orthorhombic CdP2: calculated and measured properties

### Volume
| source | value | notes |
|---|---|---|
| r²SCAN+rVV10 | 23.09 Å³/atom | calculated |
| SevenNet-l3i5 (machine-learned potential) | 24.02 Å³/atom | calculated |
| PET-OMAD-S (machine-learned potential) | 22.83 Å³/atom | calculated |
| r²SCAN+D3(BJ)-ATM | 23.07 Å³/atom | calculated |
| r²SCAN+D3(BJ) | 22.97 Å³/atom | calculated |
| PBE | 23.86 Å³/atom | calculated |
| rSCAN | 23.32 Å³/atom | calculated |
| PET-OMat-S+D3(BJ) (machine-learned potential) | 22.97 Å³/atom | calculated |
| PET-OMat-S (machine-learned potential) | 23.98 Å³/atom | calculated |
| LDA | 22.19 Å³/atom | calculated |
| HSE06 | 23.46 Å³/atom | calculated |
| r2SCAN | 23.39 Å³/atom | calculated |
| PBEsol+D3 | 22.16 Å³/atom | calculated |
| PBEsol | 22.85 Å³/atom | calculated |
| expt. | 23.07 Å³/atom | diffraction |

### Density
| source | value | notes |
|---|---|---|
| HSE06 | 4.11 g/cm³ | calculated |
| r²SCAN+rVV10 | 4.18 g/cm³ | calculated |
| r²SCANh | 4.14 g/cm³ | calculated |
| HSE06+D3 | 4.3 g/cm³ | calculated |
| PBE | 4.03 g/cm³ | calculated |
| r2SCAN | 4.13 g/cm³ | calculated |
| PBEsol | 4.224 g/cm³ | calculated |
| HSEsol | 4.24 g/cm³ | calculated |
| expt. | 4.19 g/cm³ | α, single crystal, directly measured density |